Ta3AlC2 (P63/mmc), P substituting for C, 1 in 16
functional: PBEsol
substitution energy E_sub: 2.27 eV

orthorhombic LaGaO₃, Ca_La center, substitution level 1/8
functional: PET-OMat-S (machine-learned potential)
substitution energy E_sub: 2.71 eV

tetragonal CoTi₂Ge₂ (P4/mbm)
functional: PET-OMat-S (machine-learned potential)
elastic stiffness constant C44: 98.56 GPa
ν_VRH: 0.256
longitudinal sound speed in the polycrystalline material: 6.229 km/s
shear sound speed (polycrystalline): 3.567 km/s
Debye characteristic temperature from elastic data: 479.2 K

monoclinic AlNbO₄ (010) surface (C2/c), 10.1 Å thin film
functional: WC
electron affinity (EA): 4.28 eV

PtB (I4/mmm), (100) surface, 5.7 Å film
functional: LDA
remark: doubtful
density of states within about 0.2 eV of the Fermi energy: 0.247 states/eV per atom

Sr4CaS5 (I4/mmm)
functional: r²SCAN+rVV10
direction-averaged hole mass mh (harmonic mean): 0.554 m0

hexagonal Nb₂Co₁₂P₇ (P6̄), neutral Co_P center (next to 9 Co), 42 atoms per supercell, pure elements as reference
functional: MACE-MPA-0 (machine-learned potential)
energy of formation: 2.81 eV

monoclinic Cu₂Sb₂S₅ (C2/m), 2D form, 2-layer slab
functional: r²SCAN+D3(BJ)
mean nearest-neighbour (NN) spacing: 2.293 Å
thickness d from the bottommost to the topmost atom: 14.02 Å
average layer-to-layer distance: 8.365 Å

AgAlO2 (P63/mmc), (10-10) surface, 5.0 Å film
functional: HISS
theoretical band gap: 3.21 eV
measured: bulk AgAlO2 (Pna21): band gap 2.83 eV

rhombohedral Ba₂LaTaO₆ (R3̄), Hf_Ba center, 12.5% Hf substitution
functional: HSE06
lattice parameter a: 6.127 Å
lattice constant c: 14.56 Å
average of the 3 shortest interatomic distances from the doping site: 2.159 Å
lattice volume change on a per-atom basis: -2.024 %

trigonal W₂RuIr₄Cu (112̄0) surface (P3m1), 5.5 Å thin film
functional: BLYP
work function Φ: 3.95 eV

orthorhombic MoReS₄ (Pmmn), 2D form, number of layers: 1
functional: LDA
density of states within about 0.2 eV of the Fermi energy: 0.563 states/eV per atom

KNbO3 (Amm2), F substituting for O (5-fold site), 1 in 24
functional: MS-PBEl
theoretical largest eigenvalue gap in the neighborhood of the Fermi level: 1.867 eV
theoretical occupied-unoccupied gap: 0.000 eV

rhombohedral CaB₂NbO₆ (R3̄), neutral Liᵢ center, 40-atom supercell
functional: r2SCAN
maximum displacement of a host atom from its unrelaxed position: 0.180 Å

monoclinic GaAl₃Sb₄ (Pm), Si_Ga center, substitution level 1/4
functional: r²SCAN+rVV10+SOC
remark: doubtful: it includes the strain energy of another functional's geometry
substitution energy E_sub: 1.60 eV

Y6RhZn (C2/m), neutral Rh vacancy, 32-atom cell
functional: HSE06
density of states within about 0.4 eV of the Fermi energy: 0.989 states/eV per atom